At the r²SCAN level, the aluminum indium gallium arsenide AlInGa2As4 in Pm (remark: doubtful: it includes the strain energy of another functional's geometry) shows an energy of mixing from InGaAs2 and AlGaAs2 in the P3m1 structure of -0.146 meV/atom.
At the SevenNet-0+D3(BJ) (machine-learned potential) level, the scandium indium aluminum nitride ScInAlN3 in P3m1 shows a formation energy of -1.01 eV/atom.
At the GGA-PBE level, face-centered cubic cobalt shows a density of states within about 0.4 eV of the Fermi level of 1.103 states/eV per atom, a spin polarisation near the Fermi level of -71.53 % and a largest spin moment on one atom of 1.755 μB. As measured, Co (cubic close-packed (fcc), nanocrystalline, Fm-3m) has an ordered moment of 1.8 μB (film, 21.6 nm, for Co, 300 K, SQUID magnetometry).
At the PBE+D3(BJ) level, Al2GaP2As(010) surface in Imm2 (11.8 Å thick film) shows a calculated smallest direct gap of 1.725 eV.
According to PET-OMAD-S (machine-learned potential), a Sb-on-vanadium substitution (next to 6 N) in VRuCN in P3m1 (1 in every 8 substituted) has a substitution energy of 7.25 eV.
At the rigid-ion Morse (force field) level, the strontium tin titanium oxide Sr2SnTiO6 in Fm-3m shows a volume of 12.7 Å³/atom.
According to GGA-PBE, a two-dimensional crystal of PtSnSe3S has an electron affinity of 4.60 eV.
At the r²SCAN level, CaF2-type cobalt disilicide(110) surface (3.8 Å thick film) shows a work function of 4.84 eV. In the lab, CoSi2 (Fm-3m) shows a work function of 4.77 eV (photoemission in ultrahigh vacuum).
At the MS2 level, the (001) face of argutite (germanium oxide) (4.4 Å thick film) (remark: doubtful: it includes the strain energy of another functional's geometry) shows a surface energy of 2.52 J/m2.
According to PBEsol+D3(BJ), tetragonal sodium tetrahydroborate(001) surface in P42/nmc (14.5 Å thick film) has an ionization energy of 6.66 eV.
According to LDA, the barium tin lead sulfide Ba2SnPbS4 in P21 has a formation energy of -1.54 eV/atom.
At the GGA-PBE level, W3Hf3C5N in P31m (remark: doubtful: it includes the strain energy of another functional's geometry) shows an energy of mixing from HfWN2 and HfWC2 in the P-6m2 structure of -35.66 meV/atom.
According to r²SCAN, a neutral H interstitial in MgZnSe2 in R-3m (28-atom cell) has a largest shift of a host atom of 0.378 Å.
At the GGA-PBEsol level, a neutral Si-on-Ge antisite (site 4 of 15) in SiGe15 in P3m1 (48-atom cell, Ge-rich) (remark: doubtful) shows a formation energy of -0.16 eV.
According to GGA-PBEsol, ZrHfSi2O8 in I-4m2 has a formation energy of -3.21 eV/atom.
At the optB88-vdW level, the (010) face of zirconium titanium silicide ZrTiSi4 in Amm2 (5.4 Å thick film) shows a work function of 4.60 eV.
According to PET-OMAD-S (machine-learned potential), Nb8As7P in P1 has a volume of 17.0 Å³/atom.
At the HSE06@PBE level, the (11-20) surface of CdZnSe2 in R3m (6.1 Å film) shows an ionization energy of 6.20 eV.
At the LDA level, the (110) surface of CoAgAl2 in P4/mmm (4.0 Å film) (remark: doubtful) shows a work function of 4.80 eV.
According to GGA-PBEsol, YLuPCl in R3m has a formation energy of -1.57 eV/atom.
At the GGA-PBEsol level, Cu3Mn9C2N in P-3m1 shows a density of 7.502 g/cm³, a mean distance to the nearest neighbour of 2.035 Å, a lattice constant a of 5.325 Å, a lattice constant c of 6.518 Å, a mean distance from N to its 6 nearest neighbours of 1.874 Å and a mean distance from C to its 6 nearest neighbours of 1.886 Å.
At the GGA-PBEsol level, Si3C2Ge in C2221 shows a lattice constant a of 4.794 Å, a lattice constant b of 14.02 Å, a lattice constant c of 4.755 Å, a density of 3.760 g/cm³, a mean distance to the nearest neighbour of 1.993 Å and a shortest distance between two atoms of 1.924 Å.
According to r²SCAN+rVV10, SnCo3Mo3GeSi2 in Pm (remark: doubtful: the cell and its end members may not have kept one structure) has an energy of mixing from Mo3Co3Ge2Si2 and Mo3Co3Sn2Si2 in the Pm structure of 27.35 meV/atom.
At the GGA-PBE level, the (010) face of lithium strontium germanide LiSr2Ge3 in Pnnm (17.6 Å thick film) shows a work function of 2.05 eV.